{"formula": "Sr4V2O4(Se2O5)(SeO3)4", "sg": "Fdd2", "xc": "PBE+U", "lattice constant a [Å]": 12.259, "lattice constant b [Å]": 26.124, "lattice constant c [Å]": 13.281, "measured": "a = 12.158, b = 25.161, c = 12.859 Å (296 K, diffraction, on the paper's own axes)"}
{"formula": "CaC2", "sg": "I4/mmm", "xc": "r2SCAN0", "lattice constant a [Å]": 3.869, "lattice constant c [Å]": 6.388, "measured": "a = 3.87, c = 6.37 Å (C11 tetragonal)"}
{"formula": "beta-GeS2", "sg": "P21/c", "xc": "DFT-LDA", "lattice constant a [Å]": 6.619, "lattice constant b [Å]": 15.979, "lattice constant c [Å]": 10.953, "cell angle β [degrees]": 91.05, "measured": "a = 6.695, b = 16.037, c = 11.423 Å (monoclinic layered, single crystal, 300 K, single-crystal X-ray diffraction, on the paper's own axes)"}
{"formula": "demicheleite-(I) (BiSI)", "sg": "Pnma", "xc": "B3LYP", "remark": "it relaxed far from the starting structure", "lattice constant a [Å]": 9.537, "lattice constant b [Å]": 4.299, "lattice constant c [Å]": 12.412, "measured": "a = 8.516, b = 4.176, c = 10.264 Å (powder, 300 K, synchrotron XRD, on the paper's own axes)"}